{"compound": "chloranil (C₆Cl₄O₂)", "system": "under 4.5 GPa", "method": "SevenNet-l3i5+D3(BJ) (machine-learned potential)", "volume per atom [Å³ per atom]": 13.6, "experiment": "C6Cl4O2 (P21/c) at ambient pressure: volume = 16.71 Å³/atom (123 K, diffraction)"}